Simulation summary

## Cs2AuInCl6 [Pmn21], at 8 GPa
HSE06@PBE results
theoretical minimum vertical band gap: 2.419 eV

## SrMg2Pb [P4/mmm]
PBEsol results
near-Fermi-level density of states (DOS, window half-width ≈ 0.2 eV): 0.512 states/eV per atom
mean Fermi speed: 6.414 10⁵ m/s

## Co2HfO4 [P41]
PBE+U results
largest local spin magnetic moment μ_spin: 2.710 μB

## Ge2ZrNbO6 [Pmm2]
MACE-MPA-0 (machine-learned potential) results
formation energy per atom: -2.18 eV/atom

## SnVS4 [P-6m2]
WC results
near-Fermi-level density of states (DOS, window half-width ≈ 0.2 eV): 0.503 states/eV per atom
near-EF spin polarization: -48.56 %
largest local spin magnetic moment μ_spin: 0.542 μB

## HfZrSe2Te2 [P-3m1], +3% biaxial strain in the (0001) plane, other dimensions held
r2SCAN+D3(BJ) results
near-Fermi-level density of states (DOS, window half-width ≈ 0.2 eV): 0.185 states/eV per atom
E_strained − E_unstrained: 16.19 meV/atom
average in-plane stress (σxx + σyy)/2 (tensile > 0): 3.081 GPa

## cadmium metastannate [C2/m], +2% biaxial strain in the (010) plane, other dimensions held
PBEsol results
theoretical electronic band gap: 0.22 eV
expt.: unstrained CdSnO3 (Pnma): band gap 3.0 eV (powder)

## Ti2W2IrCu3 [I4mm]
LDA (VWN) results
near-Fermi-level density of states (DOS, window half-width ≈ 0.2 eV): 0.757 states/eV per atom

## glaserite-type K3NaCr2O8, -3% uniaxial strain along [0001]
PBE results
theoretical electronic band gap: 2.91 eV

## Ba2H3NO6 [P-62m], +2.4% biaxial strain in the (0001) plane
GLLB-SC results
theoretical electronic band gap: 4.61 eV

## CdZn3Te4 [P3m1]
PBE results
Hill shear modulus: 18.80 GPa
modulus of elasticity (Hill average): 48.87 GPa
elastic constant C11: 66.30 GPa
elastic constant C12: 29.54 GPa
elastic constant C13: 23.28 GPa

## Ca2BiNbO6 [Amm2]
r2SCAN+rVV10 results
remark: doubtful
hole effective mass (harmonic mean over directions): 1.557 m_0

## TiMoN2 [P3m1]
PBEsol results
cell volume per atom: 11.7 Å³ per atom

## Sr2Ag2CTe [P-6m2]
LAK results
remark: doubtful
near-Fermi-level density of states (DOS, window half-width ≈ 0.2 eV): 0.030 states/eV per atom

## MnNiS2 [R3m]
rev-vdW-DF2 results
remark: not the ground state
magnetic moment per atom: 0.58 μ_B/atom

## TaVSe5 [I4mm], at 6 GPa
PBEsol results
near-Fermi-level density of states (DOS, window half-width ≈ 0.2 eV): 0.584 states/eV per atom
largest local spin magnetic moment μ_spin: 0.000 μB

## Na3CuO2 [Ibam], -2.4% biaxial strain in the (001) plane, other dimensions held
PBEsol results
theoretical minimum vertical band gap: 1.556 eV

## cubic palladium disulfide
HSEsol results
theoretical electronic band gap: 0.00 eV
expt.: PdS2 (Pbca): band gap 0.7 eV

## TiRuNi2Si8 [P2/m], at 4 GPa
r2SCAN results
a-axis length: 6.198 Å
lattice constant b: 3.739 Å
lattice constant c: 7.447 Å
density: 4.894 g cm⁻³
mean nearest-neighbour (NN) spacing: 2.322 Å
minimum first-shell distance around Ru: 2.461 Å

## Tl2CO [P3m1]
SevenNet-l3i5 (machine-learned potential) results
Hill shear modulus: 25.23 GPa
modulus of elasticity (Hill average): 67.37 GPa
elastic constant C11: 109.7 GPa
elastic constant C12: 58.79 GPa
elastic constant C13: 46.10 GPa
elastic constant C33: 96.36 GPa

## Pb2SSe [Fd-3m]
PET-MAD-S 1.6 (machine-learned potential) results
cell volume per atom: 28.1 Å³ per atom

## β-nickel diarsenide, -1.6% biaxial strain in the (001) plane
WC results
cell volume per atom: 16.1 Å³ per atom
expt.: unstrained NiAs2 (Pnnm): volume 16.29 Å³/atom (diffraction)

## Ti9Nb [P-6m2], +1.5% uniaxial strain along [0001]
GFN1-xTB (tight binding) results
E_strained − E_unstrained: 2.591 meV/atom
uniaxial tensile stress (negative in compression): 2.681 GPa

## TiTaSiGe [Pmmm], -1.5% biaxial strain in the (001) plane
vdW-DF-cx results
remark: doubtful: the average over energy may be far from the value at the Fermi level itself, and can even change the other way
near-Fermi-level density of states (DOS, window half-width ≈ 0.2 eV): 0.518 states/eV per atom